Simulation summary

[r²SCAN+rVV10] HgBeTe2 in P42/m: shear elastic modulus = 7 GPa, modulus of elasticity = 17 GPa
[r²SCAN+U+rVV10] Cu4PtO5 in C2/m: shear elastic modulus = 33 GPa, modulus of elasticity = 91 GPa
[r2SCAN] rhombohedral bismuth copper oxide (BiCuO3) in R3c: shear elastic modulus = 61 GPa, modulus of elasticity = 159 GPa
[r2SCAN] TaNbMoAu in P4/nmm: shear elastic modulus = 61.3 GPa, modulus of elasticity = 168 GPa
[r2SCAN] rhombohedral sodium molybdenum oxide (NaMoO2) in R-3m: shear elastic modulus = 85 GPa, modulus of elasticity = 211 GPa
[r²SCAN+U] rhombohedral yttrium chromium molybdenum oxide (YCr2Mo5O12) in R3: shear elastic modulus = 72 GPa, modulus of elasticity = 192 GPa
[r2SCAN] orthorhombic lanthanum vanadium oxide (LaVO3) in Pnma: shear elastic modulus = 87 GPa, modulus of elasticity = 223 GPa
[r2SCAN] monoclinic Mn2Rh3O7(OH) in P21/m: shear elastic modulus = 71 GPa, modulus of elasticity = 191 GPa
[r2SCAN] Ba6Hf3TaMoReO18 in Pm: shear elastic modulus = 105 GPa, modulus of elasticity = 261 GPa
[r²SCAN+U] orthorhombic manganese vanadium oxide (MnVO3) in Pnma: shear elastic modulus = 41 GPa, modulus of elasticity = 109 GPa
[r2SCAN] orthorhombic niobium germanide (Nb8Ge) in Fmmm: shear elastic modulus = 47 GPa, modulus of elasticity = 128 GPa
[r²SCAN+rVV10] triclinic K3Mn5Al2Ge2O18 in P1: shear elastic modulus = 38 GPa, modulus of elasticity = 98 GPa
[r2SCAN] LaBiFe2O6 in Pmc21: shear elastic modulus = 73 GPa, modulus of elasticity = 192 GPa
[r2SCAN] RuPd15Be16 in Fm-3m: shear elastic modulus = 87.6 GPa, modulus of elasticity = 228 GPa
[r²SCAN+U] trigonal cobalt fluoride (CoF2) in P-31m: shear elastic modulus = 40 GPa, modulus of elasticity = 106 GPa [experiment: CoF2 (P42/mnm): shear modulus 39.2 GPa (single crystal, Voigt-Reuss-Hill average of measured single-crystal constants)]
[r2SCAN] orthorhombic copper chromium sulfide (CuCr3S5) in Pna21: shear elastic modulus = 48 GPa, modulus of elasticity = 123 GPa
[r²SCAN+rVV10] monoclinic Ni(SCN)2 in C2/m: shear elastic modulus = 16 GPa, modulus of elasticity = 42 GPa
[r2SCAN] MnZrO4 in I41md: shear elastic modulus = 99 GPa, modulus of elasticity = 258 GPa
[r²SCAN+U+rVV10] monoclinic Mo2O2BrCl5 in Cm: shear elastic modulus = 12 GPa, modulus of elasticity = 30 GPa
[r²SCAN+U+rVV10] orthorhombic copper gallium oxide (Cu2GaO4) in Imma: shear elastic modulus = 69 GPa, modulus of elasticity = 185 GPa
[r2SCAN] tetragonal strontium technetium oxide (Sr7Tc8O24) in P-4m2: shear elastic modulus = 80 GPa, modulus of elasticity = 210 GPa
[r2SCAN] tetragonal GdCo intermetallic in I41/amd: shear elastic modulus = 25 GPa, modulus of elasticity = 64 GPa
[PBEsol] monoclinic lithium calcium nickel nitride (LiCa6Ni5N6) in P2/m: shear elastic modulus = 53 GPa, modulus of elasticity = 137 GPa
[r²SCAN+U] orthorhombic NiAlO2(OH)2 in Pmc21: shear elastic modulus = 59 GPa, modulus of elasticity = 153 GPa